First-principles data

- hexagonal Au2InSn in P-6m2, No. 187: DFT-PBEsol theoretical density 11.81 g/cm^3, lattice parameter along the a axis 4.273 angstrom, mean distance between the indium site and the 6 closest atoms 2.831 angstrom
- rhombohedral Sb in R-3m, No. 166: PET-OMat-S (machine-learned potential) volume per atom 32.0 Å^3/atom [experiment: volume = 29.96 Å³/atom (4 K, diffraction)]
- rhombohedral PdNiSi4 in R-3m, No. 166: PET-OMat-S (machine-learned potential) B_0 132 GPa
- tetragonal Tl2CdCl4 in I4/mmm, No. 139: DFT-r2SCAN volume per atom 30.3 Å^3/atom
- AlMo3 in P4/mmm: PET-MAD-S 1.6 (machine-learned potential) volume per atom 15.3 Å^3/atom
- tetragonal GaAl2BN4 in I-42m, No. 121: PET-MAD-S 1.6 (machine-learned potential) E_f -1.16 eV atom⁻¹
- trigonal RuIrAgMo in P3m1, No. 156: DFT-PBEsol second-order elastic constant C13 134.7 GPa, second-order elastic constant C33 400.4 GPa, second-order elastic constant C44 65.13 GPa, Drude plasma energy ħω_p averaged over directions 6.124 eV, in-plane Drude plasma frequency 6.830 eV, c-axis Drude plasma frequency 4.384 eV
- tetragonal ordered Sc0.5Al0.5N in P-4m2, No. 115, biaxial ε_∥ = +1%, (001) plane: DFT-PBEsol second-order elastic constant C33 205.7 GPa, second-order elastic constant C44 74.94 GPa, E_strained − E_unstrained 1.239 meV atom⁻¹, mean biaxial stress (tension positive) 1.644 GPa, Hill-averaged Poisson ratio 0.340, speed of sound (longitudinal, polycrystalline) 8.525 km s⁻¹
- cubic ordered CuI0.25Cl0.75 in P-43m, No. 215: DFT-PBEsol E_f -0.37 eV atom⁻¹
- cubic Cs2PbCl6 in Fm-3m, No. 225, biaxial ε_∥ = -1.2%, (001) plane: DFT-PBEsol lowest ω_opt(Γ) (< 0 if imaginary) 42.40 1/cm
- rhombohedral RuMo in R-3m, No. 166: DFT-r2SCAN volume per atom 14.6 Å^3/atom
- cubic Li2RhGa in F-43m, No. 216: DFT (LDA) DOS within ~0.2 eV of E_F 0.319 states/eV per atom, avg. Fermi velocity v_F 7.937 10⁵ m/s
- zircon-type LuVO4 in I41/amd, No. 141: DFT-PBEsol Voigt–Reuss–Hill shear modulus 54.85 GPa, VRH Young's modulus 146.3 GPa, second-order elastic constant C11 268.3 GPa, second-order elastic constant C12 55.92 GPa, second-order elastic constant C13 92.71 GPa
- β-cristobalite SiO2 in I-42d, at 2 GPa: DFT-PBEsol Voigt–Reuss–Hill shear modulus 28.31 GPa, VRH Young's modulus 64.04 GPa, second-order elastic constant C11 80.69 GPa, second-order elastic constant C12 -28.29 GPa, second-order elastic constant C13 22.96 GPa [experiment: SiO2 (amorphous, silica glass) at ambient pressure: shear modulus = 31.2 GPa, Young's modulus = 69 GPa (fibre)]
- rhombohedral NaNCO in R3m, No. 160, +1.5% (0001) biaxial strain, out-of-plane dimension fixed: mBJ electron effective mass 0.71 m_0
- cubic Laves phase HfZn2, biaxial ε_∥ = -0.8%, (001) plane: revPBE calculated E_g 0.00 eV [experiment: unstrained HfZn2 (cubic Laves, MgCu2 type, Fd-3m): band gap = 0 eV (a metal, no gap)]
- hexagonal TiGa2 in P6/mmm, No. 191: DFT-PBEsol magnetic moment 0.11 Bohr magnetons per atom
- zincblende CdS, biaxial ε_∥ = +2.25%, (110) plane: HSE06@PBE calculated direct gap E_g,dir 1.850 eV [experiment: unstrained CdS (sphalerite, F-43m): band gap = 2.42 eV (298 K)]
- LiI in Fm-3m, at 0.5 GPa: GW (G0W0@PBE) calculated E_g 5.98 eV [experiment: LiI (rock salt, Fm-3m) at ambient pressure: band gap = 6.1 eV (mostly low-temperature values)]
- zincblende InP in F-43m, No. 216, biaxial ε_∥ = +0.75%, (111) plane: WC calculated direct gap E_g,dir 0.437 eV [experiment: unstrained InP (F-43m): band gap = 1.29 eV (298 K)]
- tetragonal NbSiC2 in P-4m2, No. 115: DFT-PBEsol volume per atom 12.1 Å^3/atom
- hexagonal Li2CuAs in P63/mmc, No. 194: DFT-PBEsol theoretical density 4.339 g/cm^3, average distance from each atom to its closest neighbor 2.493 angstrom, lattice parameter along the a axis 4.130 angstrom, c 7.893 angstrom, mean distance between the arsenic site and the 11 closest atoms 2.613 angstrom
- wurtzite AlN in P63mc, No. 186, biaxial ε_∥ = +2%, (0001) plane: DFT-r2SCAN electron effective mass 0.30 m_0
- tetragonal ordered Mg0.5Zn0.5O in P4/mmm, No. 123, biaxial ε_∥ = +1.2%, (001) plane: AM05 hole effective mass m_h* harmonically averaged over directions 0.742 m_0, E_strained − E_unstrained 2.394 meV atom⁻¹, mean biaxial stress (tension positive) 3.280 GPa
- zincblende CdTe in F-43m, No. 216, biaxial ε_∥ = +1.5%, (001) plane: DFT-r2SCAN volume per atom 35.6 Å^3/atom [experiment: unstrained CdTe (F-43m): volume = 34.01 Å³/atom (diffraction)]
- Ga2SbP in P-4m2: DFT-PBE volume per atom 25.4 Å^3/atom
- tetragonal ZrTaAl2 in P4/mmm, No. 123: DFT-PBE DOS within ~0.2 eV of E_F 0.571 states/eV per atom
- Al2GaN3 in I4/mmm, on the lattice of Sc2GaN3: DFT-r2SCAN (remark: doubtful) hole effective mass m_h* harmonically averaged over directions 0.755 m_0
- tetragonal TiTaMo2 in P4mm, No. 99: EAM (force field) (remark: without LO-TO splitting) highest optical phonon frequency at Γ 258 1/cm
- gamma-TiAl in P4/mmm, No. 123: DFT-PBEsol lowest ω_opt(Γ) (< 0 if imaginary) 270.4 1/cm, ab-plane electron-phonon resistivity at 300 K 16.74 μΩ-cm, phonon resistivity ρ_ph parallel to c at T = 300 K 31.46 μΩ-cm, e-ph coupling constant 0.439, mean free path of electrons at 300 K 5.095 nm [experiment: TiAl (phase not stated): resistivity = 48.5 μΩ cm (fused sample)]
- zincblende BP in F-43m, No. 216, uniaxially strained by +1.5% along [111]: DFT-PBEsol Voigt–Reuss–Hill shear modulus 161.2 GPa, VRH Young's modulus 363.1 GPa, E_strained − E_unstrained 2.955 meV atom⁻¹, uniaxial tensile stress (negative in compression) 6.001 GPa, Hill-averaged Poisson ratio 0.126 [experiment: unstrained BP (F-43m): shear modulus = 157 GPa (polycrystal, derived from nanoindentation modulus and X-ray bulk modulus), Young's modulus = 362 GPa (polycrystal, nanoindentation), Poisson's ratio = 0.19]
- hexagonal LaAuGe in P63mc, No. 186: r2SCAN+D3(BJ)-ATM volume per atom 23.6 Å^3/atom [experiment: volume = 23.45 Å³/atom (diffraction)]